When Ba2BeB6O12 (R3m) is calculated with DFT (r2SCAN), the average volume per atom is 10 A^3/atom.

We ran DFT (PBE) on Tl4GeTe3 (I4/mcm) and found that its average volume per atom is 32 A^3/atom.

When Ti5SnC3S (R3m) is calculated with DFT (r2SCAN), the average volume per atom is 13 A^3/atom.

We ran DFT (r2SCAN) on GdFeC2 (Amm2) and found that its average volume per atom is 13 A^3/atom.

We ran r2SCANh on Li3B13N14 (P1) and found that its average volume per atom is 9 A^3/atom.

When Ca2LuI6 (P2/m) is calculated with r2SCAN+rVV10, the average volume per atom is 39 A^3/atom.

When YPt2Ga (P63/mmc) is calculated with DFT (PBE), the average volume per atom is 19 A^3/atom.

When α-VO(SO4) is calculated with r2SCAN+U+rVV10, the average volume per atom is 11 A^3/atom. As measured, it has a volume of 11.48 Å³/atom (diffraction).

When CsTlSn2Te6 (P1) is calculated with DFT (r2SCAN), the average volume per atom is 42 A^3/atom.

We ran DFT (r2SCAN) on Mn3Al4Si3N10 (C2) and found that its average volume per atom is 10 A^3/atom.

We ran HSEsol on CsNbI4Cl2 (C2/m) and found that its average volume per atom is 40 A^3/atom.

When EuZnSn (P63mc) is calculated with r2SCAN+rVV10, the average volume per atom is 24 A^3/atom.